Simulation summary

formula & symmetry & system & functional & remark & result & measured \\
\hline
Ca4N2HBr & #166 & - & SevenNet-l3i5 (machine-learned potential) & - & lowest zone-centre optic mode frequency (negative when imaginary) 64.99 cm⁻¹ & - \\
Zn2GaMg & #51 & - & DFT-HSE06 & doubtful: it includes the strain energy of another functional's geometry & formation energy -0.04 eV/atom & - \\
FeCl2F6 & #148 & under 1.5 GPa & rev-vdW-DF2 & - & V/N 14.0 Å3/atom & - \\
CuAl2-type FeSn2 & - & +4.5% [100]/[001] shear strain & DFT-PBEsol & - & calculated bandgap energy 0.00 eV & - \\
HfRu6Sn & #123 & - & PET-OMat-S (machine-learned potential) & - & arithmetic mean of the Voigt and Reuss shear moduli 66.70 GPa; modulus of elasticity (Hill average) 181.7 GPa; C11 267.9 GPa; C12 194.4 GPa; C13 191.6 GPa; C33 282.9 GPa & - \\
CaGeS2 & #227 & - & DFT-PBEsol & - & bulk elastic modulus 67 GPa & - \\
Ti6MoFe & #139 & +2.25% [001] uniaxial strain, lateral dimensions fixed & PET-OMat-S (machine-learned potential) & - & energy relative to the unstrained structure 4.396 meV atom⁻¹; uniaxial tensile stress (negative in compression) 3.861 GPa & - \\
CaScZn2Ge2 & #164 & - & DFT-r2SCAN & - & V/N 19.7 Å3/atom & - \\
W4C3 & R-3m & on the lattice of V4C3 & HSE12+SOC & - & calculated bandgap energy 0.00 eV & - \\
In3Ga3PAs5 & #146 & [0001] axis strained uniaxially by -0.5% & DFT-HSE06 & - & calculated smallest valence-to-conduction band gap at the same k-point 0.527 eV & - \\
LiSbF6 & #225 & - & DFT-PBEsol & - & average electron effective mass 1.02 m_e & - \\
InYS2 & #67 & - & DFT-r2SCAN & - & V/N 22.8 Å3/atom & - \\
Ti2MnIr2CoAl2 & #115 & - & LDA (VWN) & - & magnetic moment 0.00 Bohr magnetons per atom & - \\
ZrV3S5Te3 & #156 & - & SCAN+rVV10 & - & magnetic moment 0.31 Bohr magnetons per atom & - \\
A15 V3Al & - & - & WC & - & calculated bandgap energy 0.00 eV & band gap = 0 eV (A15, a metal, no gap) \\
AgBiS2 & P4mm & - & DFT-PBEsol & without LO-TO splitting & highest Γ-point phonon frequency 281 cm⁻¹ & - \\
WGaCl6 & #216 & - & DFT-r2SCAN & - & V/N 28.1 Å3/atom & - \\
Fe5Si & #164 & +1% biaxial strain parallel to (0001), zero out-of-plane strain & DFT-PBEsol & - & mean density of states in a window of roughly ±0.2 eV centred on E_F 0.771 states/eV per atom; degree of spin polarisation around E_F -21.76 %; highest spin magnetic moment among all atomic sites 2.342 μ_B; E_MCA (positive: easy axis, negative: easy plane) -0.011 meV atom⁻¹; K_u -0.157 MJ/m³; atomic orbital magnetic moment (most magnetic element) 0.039 μ_B & - \\
Ti3Sn & #63 & +1.12% [100]/[010] shear strain & DFT-r2SCAN & - & mean density of states in a window of roughly ±0.2 eV centred on E_F 0.893 states/eV per atom; energy relative to the unstrained structure 0.248 meV atom⁻¹; σ_shear 0.396 GPa & - \\
CaPdMn & #74 & - & DFT-HSE06 & not the ground state & magnetic moment 1.39 Bohr magnetons per atom & - \\
YMnRuGe2 & #119 & - & MACE-MPA-0 (machine-learned potential) & - & lowest zone-centre optic mode frequency (negative when imaginary) 89.08 cm⁻¹ & - \\
Hf3Si3N8 & #5 & +1% biaxial strain parallel to (001), zero out-of-plane strain & DFT-PBEsol & - & energy relative to the unstrained structure 2.840 meV atom⁻¹; mean in-plane normal stress in the tension-positive convention 4.101 GPa & - \\
KLaSn2O6 & #121 & - & DFT-PBEsol & doubtful & hole effective mass (harmonic mean over directions) 1.382 m_e & - \\
L10 CoPt & P4/mmm & -0.5% uniaxial strain along [001] & optB88-vdW & - & magnetic moment 1.09 Bohr magnetons per atom & unstrained CoPt (P4/mmm): net moment = 1.2 μB/atom \\